ZnBi2PbO6 (R3)
functional: MACE-MPA-0 (machine-learned potential)
Hill-averaged shear modulus G$_{H}$: 20.93 GPa
isotropic Young's modulus in the Voigt–Reuss–Hill (VRH) scheme: 57.68 GPa
second-order elastic constant C$_{11}$: 153.8 GPa
second-order elastic constant C$_{12}$: 103.0 GPa
second-order elastic constant C$_{13}$: 39.79 GPa
second-order elastic constant C$_{33}$: 91.56 GPa

Ta$_{4}$MoS$_{8}$ (P$\bar{3}$m1), +1.5% uniaxial deformation along [0001]
functional: PBE+D3(BJ)
V/N: 17.4 Å^3/atom

ordered W$_{0.5}$Mo$_{0.5}$S$_{1.5}$Se$_{0.5}$ (P3m1)
functional: PBE+D3(BJ)
V/N: 17.9 Å^3/atom

NaBr (P6$_{3}$/mmc), starting from the P$\bar{6}$2m structure
functional: revPBE
V/N: 30.2 Å^3/atom
experiment: NaBr (Fm-3m): volume 26.65 Å³/atom (305 K, diffraction)

kappa-Fe3AlC (Pm-3m)
functional: PBEsol
remark: doubtful
V/N: 10.1 Å^3/atom

Ag$_{2}$CuSn (Pmm2)
functional: PBE
mean density of states in a window of roughly ±0.2 eV centred on E$_{F}$: 0.269 states/eV per atom

Ga$_{5}$AlP$_{6}$ (C222)
functional: r2SCAN
direction-averaged hole mass m$_{h}$ (harmonic mean): 0.250 m₀

Ba2H3NO6 (P-62m)
functional: PBEsol
V/N: 12.9 Å^3/atom
experiment: volume 13.09 Å³/atom (150 K, diffraction)